Simulation summary

GGA-PBEsol gives Sb2O3 (P63mc) (at 8 GPa) an average electron effective mass of 0.32 m_0. LDA predicts that Mg2ZrTaN4 (Imma) (Imma order with 62% unlike pairs) (remark: doubtful: it includes the strain energy of another functional's geometry) has an E − E(P2/m ordering) of 13.94 meV/atom. GGA-PBEsol predicts that La5Cu4Al (P4/mmm) has a Voigt–Reuss–Hill shear modulus of 21.00 GPa, an aggregate Young's modulus Y (VRH) of 56.25 GPa, a stiffness matrix element C11 of 80.49 GPa, a stiffness matrix element C12 of 46.15 GPa, a stiffness matrix element C13 of 49.19 GPa and a stiffness matrix element C33 of 74.23 GPa. PBEsol+SOC predicts that Sc4TaCd5 (P4/mmm) has a N(E) within ~0.2 eV of EF of 0.962 states/eV per atom. r²SCAN gives Ti8Al4CN3 (P-3m1) (uniaxially strained by -3% along [1-100]) a cell volume per atom of 13.0 Å3/atom. GGA-PBEsol predicts that ZrTi2Pd5 (P4mm) has a cell volume per atom of 15.8 Å3/atom. r²SCAN+SOC predicts that Ti3Mo4 (I4/mmm) (+1.6% biaxial strain in the (001) plane, other dimensions held) has a calculated band gap Eg of 0.00 eV. r²SCAN predicts that Y4Pt4Ga (C2/m) has a N(E) within ~0.2 eV of EF of 0.567 states/eV per atom, a Voigt–Reuss–Hill shear modulus of 28.74 GPa, an aggregate Young's modulus Y (VRH) of 79.34 GPa, a ν (Hill average) of 0.381, a vL (polycrystal) of 3.806 km/s and a speed of sound (shear waves, polycrystal) of 1.671 km/s. HSE06 predicts that Be2Mg3Se2Te3 (R3m) has a calculated band gap Eg of 2.26 eV. PBEsol+DMFT predicts that MnFe6Pt (Pmm2) (cell parameters taken from MnFe6Ni) has a max. long-lived d moment (PM state) of 3.068 μ_B and a max. instantaneous d moment of 3.353 μ_B. r²SCAN gives WRh (Amm2) (cell parameters taken from CrRh) a N(E) within ~0.4 eV of EF of 0.716 states/eV per atom. GGA-PBEsol predicts that FeRhAl2 (P4/mmm) has a stiffness matrix element C12 of 143.8 GPa, a stiffness matrix element C13 of 133.5 GPa, a stiffness matrix element C33 of 346.6 GPa, a stiffness matrix element C44 of 134.9 GPa, a maximum spin magnetic moment on a single atom of 0.450 μ_B and a ν (Hill average) of 0.255. rVV10 predicts that molybdenum tetrabromide (MoBr4) (C2/m) has a cell volume per atom of 27.6 Å3/atom. r²SCAN gives Si7Ge2Sn5 (R3m) (-0.8% biaxial strain in the (10-10) plane) a calculated band gap Eg of 0.00 eV. LDA predicts that VMo3SSe7 (P3m1) has a net spin moment of 0.07 μ_B/atom. HSE06 gives Rb2Na2Pb4SbAs3 (Cm) a unit-cell parameter a of 25.54 Å, a unit cell dimension b of 4.356 Å, a lattice parameter c of 7.537 Å, a mass per unit volume of 5.767 g/cm³, a mean nearest-neighbor separation of 2.958 Å and a conventional unit cell angle β of 107.0 deg. GGA-PBEsol gives ordered Sn1.5Si1.5C2 (Imm2) a cell volume per atom of 15.3 Å3/atom. PET-OMat-S (machine-learned potential) gives Ti2MoN3 (Immm) (at 6 gigapascals) a cell volume per atom of 9.6 Å3/atom. GGA-PBEsol predicts that Co2NiIn (P4/mmm) has a stiffness matrix element C12 of 183.5 GPa, a stiffness matrix element C13 of 143.0 GPa, a stiffness matrix element C33 of 223.7 GPa, a stiffness matrix element C44 of 102.9 GPa, a maximum spin magnetic moment on a single atom of 1.438 μ_B and a ν (Hill average) of 0.347. vdW-DF predicts that Ba2Cu3 (R-3m) has a N(E) within ~0.2 eV of EF of 0.511 states/eV per atom. LAK predicts that PbCuPt2O6 (Cmmm) has a net spin moment of 0.00 μ_B/atom. HSE12s predicts that C7H3F2As (P2_1/m) (at 2 gigapascals) has a calculated band gap Eg of 2.64 eV. r²SCAN gives Ti3Mo5 (P4/mmm) a cell volume per atom of 15.7 Å3/atom. PET-OMat-S (machine-learned potential) predicts that mawsonite Cu6Fe2SnS8 (remark: not the ground state) has a cell volume per atom of 17.9 Å3/atom. In experiments on it, the volume is 18.22 Å³/atom (diffraction).